crystal & space group & system & method & remark & result & lab value \\
\hline
IrSbAs & - & (001) film, about 9 Å thick (on the ordered crystal's own axes), with P for the outermost As & HSE06 & doubtful: this k-mesh is coarse for a metal & WF 4.73 eV & - \\
TiCo & Pm-3m & Al substituting for Co, 1 in 16 & PBEsol & - & electronic DOS in a window of about ±0.4 eV centered on the Fermi energy 1.120 states/eV per atom; spin polarization around the Fermi energy 10.80 %; total magnetization of the cell 11.44 Bohr magnetons; maximum site-projected spin moment 0.893 Bohr magnetons & - \\
IGZO (InGaZnO4) & R3m & (11-20) face, 6.6 Å film & HSE06+D3(BJ) & - & calculated direct band gap 3.256 eV & bulk InGaZnO4 (R-3m): band gap = 3.27 eV (powder, optical gap) \\
SnAl2La5 & I4/mcm & neutral La vacancy defect (VLa) (14-fold site), 32-atom cell & PBEsol & - & electronic DOS in a window of about ±0.4 eV centered on the Fermi energy 1.168 states/eV per atom & - \\
Cr2Y2CSi2 & C2/m & (100) face, 8.5 Å film & SevenNet-0 (machine-learned potential) & - & surface energy σ 2.09 J/m^2 & - \\
AlZnY2 & P4/mmm & (110) face, 5.0 Å film & HSE12+SOC & doubtful: it includes the strain energy of another functional's geometry & surface energy σ 1.23 J/m^2 & - \\
PtFe2 & Pnma & - & r2SCAN & - & electronic DOS in a window of about ±0.4 eV centered on the Fermi energy 0.637 states/eV per atom; spin polarization around the Fermi energy -60.09 %; maximum site-projected spin moment 3.128 Bohr magnetons & - \\
magnesium aluminate (MgAl2O4) & I41/amd & Br-for-O substitution (BrO), 1 in 16 & HSE06 & doubtful: it includes the strain energy of another functional's geometry & ΔE_sub 9.35 eV & - \\
ZrCa2O4 & Pbam & (010) face, 14.7 Å film & MACE-MPA-0 (machine-learned potential) & - & surface energy σ 1.09 J/m^2 & - \\
Y6MoSb2 & P-62m & (10-10) surface, 7.0 Å film & r2SCAN & - & avg. NN distance r_NN 3.044 angstrom; extent of the slab's atomic coordinates along the surface normal 5.181 angstrom; shortest interatomic distance 2.882 angstrom & - \\
MgZn3O4 & Cmcm & (010) surface, 7.8 Å film & HSE06 & - & calculated band gap 0.82 eV & MgZn3O4 (alloy, P63mc): band gap = 3.83 eV (film, optical absorption) \\
Ni2CaO5 & Pmmn & (100) face, 8.9 Å film & N12 & doubtful: the cells may be in different spin or electronic states, so their differences needn't come from the stated change & WF 4.31 eV & - \\
SrBi2O4 & C2/m & Rh substituting for Bi (site 2 of 2), 1 in 8 & LDA & - & total magnetization of the cell 2 Bohr magnetons; maximum site-projected spin moment 1.155 Bohr magnetons & - \\
Al5NbTi2 & I4/mmm & (100) face, 9.8 Å film & PBEsol & - & surface energy σ 1.84 J/m^2 & - \\
ScSe2 & P-1 & 2D sheet, 3 layers & rVV10 & doubtful & electron band mass 0.96 m_0 & - \\
Al2AuZr & P4/mmm & Pd-for-Au substitution (PdAu), 1 in 8 & r2SCAN & - & electronic DOS in a window of about ±0.4 eV centered on the Fermi energy 0.384 states/eV per atom & - \\
ZnAg5Mg & P4/mmm & neutral Zn on the Ag site (ZnAg) (11-fold site), 28-atom cell & HSE12 & - & electronic DOS in a window of about ±0.4 eV centered on the Fermi energy 0.250 states/eV per atom & - \\
α-AgGaO2 & R-3m & - & GW (G₀W₀@r2SCAN) & - & calculated largest spacing between adjacent energy levels near the Fermi level 2.081 eV; calculated HOMO-LUMO gap 2.081 eV & band gap = 2.5 eV (3-layer polytype, powder, diffuse reflectance) \\
FeMnLaSi2 & I-4m2 & - & MGGAC & - & electronic DOS in a window of about ±0.2 eV centered on the Fermi energy 0.640 states/eV per atom; spin polarization around the Fermi energy -50.83 %; maximum site-projected spin moment 3.731 Bohr magnetons & - \\
VCsS2 & C2/c & (001) face, 10.3 Å film & r2SCAN & - & electron affinity χ 3.52 eV & - \\
AuPd2AgO4 & P2/m & neutral Ag on the Pd site (AgPd) (6-fold site), 24-atom cell, from the pure elements & HSE06 & doubtful: it includes the strain energy of another functional's geometry & formation energy 2.61 eV & - \\
chalcopyrite AgAlS2 & I-42d & Na substituting for Ag, 1 in 10 & HSE06 & - & lattice constant a 5.776 angstrom; lattice parameter c 10.33 angstrom; mean distance between the dopant and its 4 nearest neighbours 2.667 angstrom; per-atom volume change ΔV/V_0 0.654 % & - \\
Rh2O3(II)-type Fe2O3 & Pbcn & (100) surface, 6.9 Å film & r2SCAN & - & electronic DOS in a window of about ±0.2 eV centered on the Fermi energy 0.492 states/eV per atom; spin polarization around the Fermi energy -62.78 %; maximum site-projected spin moment 3.994 Bohr magnetons & - \\
Tl2PtCl5Br & I4mm & - & LDA & doubtful: it includes the strain energy of another functional's geometry & ΔH_f -0.95 eV atom⁻¹ & - \\
beta-tungsten monoboride & - & Ga-for-B substitution (GaB), 1 in 14 & HSE06 & - & electronic DOS in a window of about ±0.4 eV centered on the Fermi energy 0.296 states/eV per atom & - \\
Sc2RuPd & P4/mmm & Nb substituting for Sc, 1 in 16 & GAM & doubtful: it includes the strain energy of another functional's geometry & ΔE_sub 1.04 eV & - \\
rubidium tetrachloroaurate (RbAuCl4) & C2/c & neutral O at an interstitial site (O(i)), 36-atom cell & HSE06 & - & calculated largest spacing between adjacent energy levels near the Fermi level 2.737 eV; calculated HOMO-LUMO gap 2.737 eV & undoped RbAuCl4 (layered ABX4 type, monoclinic, C2/c): optical gap = 2.37 eV (powder absorption spectroscopy) \\
Mn3Sb & - & (111)-oriented slab, about 9 Å thick & LDA & - & WF 4.61 eV & - \\
TiMo2Al8 & Cm & neutral Mo vacancy (next to 11 Al and 1 Ti), 33-atom cell, from the pure elements & PBEsol & - & formation energy 1.87 eV & - \\
Nb4GaC3 & P63/mmc & Hf substituting for Nb (3-fold site), 12.5% Hf & r2SCAN+SOC & - & electronic DOS in a window of about ±0.4 eV centered on the Fermi energy 0.255 states/eV per atom & - \\
Ti2Pt9Pd & P4/mmm & Ag substituting for Pt (site 2 of 4), 1 in 18 & r2SCAN & - & ΔE_sub 1.01 eV & - \\
Ruddlesden-Popper strontium orthotitanate & - & Bi-for-Sr substitution (BiSr), 1 in 10 & PBEsol & doubtful & total magnetization of the cell 0.123 Bohr magnetons; maximum site-projected spin moment 0.023 Bohr magnetons & - \\